Formula; Symmetry; Case; Functional; Result; expt.
cubic perovskite LiBaF₃; -; -; GW (G₀W₀@PBE); calculated band gap 9.91 eV; band gap 9.8 eV
wurtzite InN; P6₃mc; ε_[0001] = -1%, uniaxial; PET-OMat-S (machine-learned potential); volume 16.0 Å³/atom; unstrained InN (P63mc): volume 15.39 Å³/atom (diffraction)
AuInSb; P4/nmm; -; PBEsol; bulk modulus 79 GPa; -
PdBi; P6₃/mmc; -; PBEsol; "density of states within about 0.2 eV of the Fermi level 0.480 states/eV per atom; mean Fermi velocity 8.286 10⁵ m/s; shear modulus (Hill average) 26.07 GPa; Young's modulus (Hill average) 72.27 GPa; elastic constant C11 129.8 GPa; elastic constant C12 96.09 GPa"; -